First-principles data

Stillinger-Weber (force field) gives Cd4SSe2Te [P3m1] an average volume per atom of 28.4 Å³/atom. PBEsol gives BaAg2As2 [I4/mmm] (at 20 GPa) an average volume per atom of 18.7 Å³/atom. PBEsol predicts that Ge₃Si₃N₈ [R3] has an average volume per atom of 10.4 Å³/atom. PBE gives Ti₂Nb₃CrN₆ [Cm] an average volume per atom of 10.1 Å³/atom. PBEsol gives Ti3Nb3C4 [P-3m1] an average volume per atom of 12.5 Å³/atom. PBEsol gives BaI₂ [Fm-3m] an average volume per atom of 45.2 Å³/atom. When BaI2 (Pnma) is measured, the volume is 42.18 Å³/atom (diffraction). r²SCAN predicts that α-Ti has an average volume per atom of 17.3 Å³/atom. Measurements on Ti (P63/mmc) find a volume of 17.64 Å³/atom (diffraction). GFN1-xTB (tight binding) predicts that Mo₃ReS₈ [P-6m2] (remark: doubtful: it relaxed to a cell whose proportions differ from the given one's by over 8%) has an average volume per atom of 17.7 Å³/atom. LDA predicts that AlB₆N₆As [Fmm2] has an average volume per atom of 10.4 Å³/atom. r²SCAN gives MgSi [Cmcm] an average volume per atom of 18.5 Å³/atom. PBE predicts that ScSbGa₄Al₂N₈ [I-4m2] has an average volume per atom of 12.7 Å³/atom. PBE predicts that ZrW₂TiSi₄ [Pmm2] (+0.5% biaxial strain in the (100) plane) has an average volume per atom of 15.9 Å³/atom. r²SCAN gives Ru5Rh [C2/m] (+1.6% biaxial strain in the (001) plane) an average volume per atom of 14.0 Å³/atom. PET-OMat-S (machine-learned potential) gives AgInCuSn [Pm] (at 0.5 GPa) an average volume per atom of 20.9 Å³/atom. PBE gives GaAl₂N₃ [Cm] (-0.5% biaxial strain in the (001) plane) an average volume per atom of 10.9 Å³/atom. PBEsol predicts that cubic perovskite LaGaO₃ (at 2 GPa) has an average volume per atom of 11.5 Å³/atom. As measured, LaGaO3 (Pnma) at ambient pressure has a volume of 11.78 Å³/atom (diffraction). r²SCAN predicts that Ag₆InSi [P4/mmm] (+0.5% biaxial strain in the (001) plane) has an average volume per atom of 17.6 Å³/atom. PBE gives Be₁₅Hf₆Ni₈ [Fm-3m] an average volume per atom of 11.3 Å³/atom. r²SCAN predicts that TaNbCN [Pmm2] (+3% uniaxial strain along [010]) has an average volume per atom of 11.3 Å³/atom. PET-OMat-S (machine-learned potential) gives GaBP₂ [P3m1] (+1.6% biaxial strain in the (0001) plane) an average volume per atom of 16.5 Å³/atom. rVV10 gives NiSi2 [I4/mcm] (+2.4% biaxial strain in the (001) plane) an average volume per atom of 13.3 Å³/atom. Experimentally, unstrained NiSi2 (Fm-3m) has a volume of 13.17 Å³/atom (diffraction). MACE-MPA-0 (machine-learned potential) predicts that Sr₂GaSbO₆ [P4/mmm] has an average volume per atom of 12.9 Å³/atom. PBE gives WRu₂ [Fd-3m] an average volume per atom of 15.0 Å³/atom. LDA gives GeSi2O6 [C222] an average volume per atom of 14.2 Å³/atom.